| Crystal | Symmetry | Case | Functional | Remark | Result | expt. |
|---|---|---|---|---|---|---|
| Cu5Au3 | Cmmm, orthorhombic | pressure: 6 GPa | rev-vdW-DF2 | - | density of states within about 0.2 eV of the Fermi energy 0.285 states/eV per atom | - |
| Bi2Ni | C2/m, monoclinic | +0.8% axial strain in the [001] direction | HISS | - | mean atomic volume 23.4 Å3/atom | - |
| V3In | Cmmm | - | SevenNet-l3i5 (machine-learned potential) | without LO-TO splitting | highest optical phonon frequency at Γ 258 cm^-1 | - |
| Li2ZnBr4 (lithium zinc bromide) | P-42m, tetragonal | - | LDA | - | E_f -1.50 eV per atom | - |
| Ag2Ca | Imma, orthorhombic | +3% isotropic strain within the (010) plane | r2SCAN | - | length of lattice vector a 4.819 Å; cell length b 7.084 Å; lattice constant c 8.357 Å; D_calc 5.957 g/cc; mean NN distance 2.945 Å; shortest bond length from Ag to its first coordination sphere 2.805 Å | Ag2Ca (Imma): a = 4.68, b = 7.26, c = 8.14 Å (diffraction, on the paper's own axes) |
| PbNb2O6 (lead metaniobate) | C2/m, monoclinic | - | PBEsol | - | mean atomic volume 14.7 Å3/atom | PbNb2O6 (R3m): volume = 13.62 Å³/atom (diffraction) |
| RbIn2BiI6 | R3 | - | PBEsol | - | directional harmonic mean hole mass ⟨1/mh*⟩⁻¹ 0.603 m_0; c11 10.84 GPa; c12 10.54 GPa; c13 10.64 GPa; c33 15.42 GPa | - |
| Bi2AsS | R-3m, rhombohedral | - | r2SCAN | - | softest optical mode frequency at q = 0 (negative if unstable) -36.80 cm^-1 | - |
| Rh3V | Pm-3m, cubic | +0.75% axial strain in the [111] direction | rev-vdW-DF2 | - | density of states within about 0.2 eV of the Fermi energy 0.615 states/eV per atom; ⟨vF⟩ 4.778 10⁵ m/s; elastic strain energy 1.136 meV/atom; uniaxial stress σ (positive in tension) 3.597 GPa | - |
| ordered Ba0.5Sr0.5O2 | Cmmm, orthorhombic | - | PBEsol | - | directional harmonic mean hole mass ⟨1/mh*⟩⁻¹ 2.513 m_0 | - |
| ZrPtPd2 | P4/mmm | - | PBEsol | - | polycrystalline shear modulus in the Voigt-Reuss-Hill approximation 97.81 GPa; Young's modulus (Voigt–Reuss–Hill average) 254.8 GPa; c11 313.4 GPa; c12 178.1 GPa; c13 160.0 GPa; c33 311.7 GPa | - |
| Cu3K3As2 | R-3m, rhombohedral | - | PET-OMAD-S (machine-learned potential) | - | B0 27 GPa | - |
| ordered AlP0.75As0.25 | R3m, rhombohedral | -1.5% equibiaxial strain in (0001), other strain components zero | OFR2 | - | elastic strain energy 6.737 meV/atom; mean in-plane stress (negative in compression) -3.344 GPa | - |
| RuNbTa2 | P4/mmm, tetragonal | -0.75% isotropic strain within the (100) plane | OFR2 | - | density of states within about 0.2 eV of the Fermi energy 0.500 states/eV per atom; ⟨vF⟩ 5.542 10⁵ m/s; elastic strain energy 2.430 meV/atom; mean in-plane stress (negative in compression) -2.601 GPa | - |
| Zn2Hg3Se2Te3 | Imm2, orthorhombic | - | LDA | - | E_f -0.30 eV per atom | - |
| K3TaS4 | I-43m | - | HSE06 | without LO-TO splitting | highest optical phonon frequency at Γ 431 cm^-1 | - |